Cs4Mg3F10 (Cmce): calculated and measured properties

Volume: calculated: DFT-r2SCAN 17.88 Å³/atom | measured: 17.97 Å³/atom (293 K, diffraction)